Calculated properties

r2SCAN gives KTaSiO5 (Pna21, No. 33) a volume of 14.7 Å³ per atom.
r2SCAN+rVV10 predicts that SrIrPH (P-6m2) has a volume of 15.5 Å³ per atom.
Experimentally, Ca2CdSb2 (Pnma) has a volume of 29.25 Å³/atom (120 K, diffraction). r2SCAN+rVV10 gives Ca2CdSb2 (Cmc21, No. 36) a volume of 29.3 Å³ per atom.
HSE06 gives NaBiNb2O7 (P212121, No. 19) a volume of 14.6 Å³ per atom.
r2SCAN predicts that Th2Zr3Si4 (P21/c, No. 14) has a volume of 21.1 Å³ per atom.
r2SCAN gives K4SeS (I41/amd, No. 141) a volume of 35.8 Å³ per atom.
r2SCAN gives MgBe2AlN3 (P63mc, No. 186) a volume of 8.4 Å³ per atom.
In the lab, GeI2 (P-6m2) shows a volume of 32.94 Å³/atom (diffraction). r2SCAN+rVV10 gives CdI2-type GeI2 a volume of 35.5 Å³ per atom.
r2SCAN predicts that SmCu2Ge2 (I4/mmm, No. 139) has a volume of 17.1 Å³ per atom.
r2SCAN+rVV10 gives NH2F7 (Cmm2, No. 35) a volume of 10.8 Å³ per atom.
r2SCAN+rVV10 gives Sc3CuN (R-3c) a volume of 16.1 Å³ per atom.
r2SCAN+rVV10 gives Bi2SeS2 (R-3m, No. 166) a volume of 27.1 Å³ per atom.